Simulation summary

## LiHNb2O6 (space group R3), at 6 GPa
TPSS results
hole conductivity effective mass (directional harmonic mean): 1.633 mₑ

## YGa2AlN4 (space group P2/m, #10)
r²SCAN+rVV10 results
isotropic shear modulus μ (Hill approximation): 111.5 GPa
Hill Young's modulus EH: 279.7 GPa
Poisson's ratio (Voigt–Reuss–Hill average): 0.254
longitudinal sound speed in the polycrystalline material: 7.417 km/s
isotropic aggregate VS: 4.260 km/s

## SnSiO4 (space group C2), +3% uniaxial strain along [001]
MS2 results
remark: doubtful
hole conductivity effective mass (directional harmonic mean): 6.268 mₑ

## GeSiP2O (space group Cc, #9)
GGA-PBEsol results
hole conductivity effective mass (directional harmonic mean): 0.654 mₑ

## AgNi2Al (space group F-43m)
optB88-vdW results
density of states within about 0.2 eV of the Fermi energy: 0.574 states/eV per atom
average electron speed at the Fermi level: 5.713 10⁵ m/s

## ordered Ge0.875Si0.125 (space group Amm2, #38), +2.25% shear strain between [001] and [100]
r²SCAN results
remark: without LO-TO splitting
highest phonon wavenumber at q = 0 (without LO–TO splitting): 399 1/cm

## Mg3VRhO6 (space group R-3c)
r²SCAN results
maximum local spin moment: 1.910 μB

## BiSbTe3, 2D sheet
HSE results
computed Eg: 1.16 eV

## VC (space group Fm-3m, #225), on the lattice of TiC
PET-OMat-S (machine-learned potential) results
compression modulus: 175 GPa

## B7N4P3 (space group R3m), +1.5% biaxial strain in the (0001) plane, other dimensions held
GGA-PBE results
density of states within about 0.4 eV of the Fermi energy: 0.029 states/eV per atom

## TiNbC (space group P3m1, #156), -1.5% biaxial strain in the (0001) plane, other dimensions held
r²SCAN results
density of states within about 0.2 eV of the Fermi energy: 0.895 states/eV per atom
average electron speed at the Fermi level: 2.780 10⁵ m/s

## ordered Zr0.25Ti0.75O2 (space group P2, #3)
GGA-PBE results
average of the 7 shortest interatomic distances from the Ti site: 2.167 angstrom

## α-CdSO4, +3% biaxial strain in the (100) plane, other dimensions held
HSE06@PBE results
computed Eg: 4.68 eV

## ordered SnTe0.75Se0.25 (space group R3m, #160)
GGA-PBEsol results
mean atomic volume: 30.4 Å3/atom

## LaSiGeTaO8 (space group I-4m2)
DFT-LDA results
formation energy per atom: -2.87 eV per atom

## HgCuTa2O6 (space group R32, #155)
GGA-PBE results
remark: doubtful: it includes the strain energy of another functional's geometry
formation energy per atom: -1.83 eV per atom

## Mg4V2O9 (space group P-3c1)
PET-MAD-S 1.6 (machine-learned potential) results
lowest optical-branch frequency at the BZ center (negative for an imaginary mode): 92.03 1/cm

## NaSbTe2 (space group P3m1)
GGA-PBEsol results
lattice parameter along the a axis: 5.201 angstrom
c lattice constant: 6.517 angstrom
crystallographic density Dx: 4.351 g/cc
mean nearest-neighbour (NN) spacing: 2.878 angstrom
shortest interatomic distance involving Na: 3.003 angstrom
expt.: NaSbTe2 (cubic, Fm-3m): density 5.24 g/cm³ (X-ray density, metastable, quenched)

## 8H-ZnS
GLLB-SC results
hole conductivity effective mass (directional harmonic mean): 0.449 mₑ
expt.: ZnS (phase not stated): hole mass 0.58 m_e

## ordered Sr0.5Ca0.5ZrO3 (space group Cmmm, #65)
r²SCAN+D3(BJ)-ATM results
mean atomic volume: 13.5 Å3/atom

## KLaZr2O6 (space group Amm2, #38)
SCAN results
hole conductivity effective mass (directional harmonic mean): 1.423 mₑ

## Ba2NbSnO6 (space group P4/mmm), -0.75% biaxial strain in the (001) plane
GGA-PBE results
mean atomic volume: 14.8 Å3/atom

## zinc-blende InAs, +2.4% biaxial strain in the (111) plane, other dimensions held
PBEsol+D3(BJ) results
remark: without LO-TO splitting
highest phonon wavenumber at q = 0 (without LO–TO splitting): 212 1/cm
expt.: unstrained InAs (F-43m): highest zone-centre phonon 214.8 cm⁻¹

## ScAlN2 (space group P4/mmm), +0.8% biaxial strain in the (110) plane
WC results
CBM effective mass: 0.21 mₑ